First-principles data

compound, symmetry, system, method, volume [Å³/atom], experimental value
Sc9NiPd2, Immm, -, GGA-PBEsol, 20.0, -
rock-salt PbSe, -, ε_biax = -0.5% in the (110) plane, rev-vdW-DF2, 29.2, "unstrained PbSe (Fm-3m): volume = 28.45 Å³/atom (120 K, diffraction)"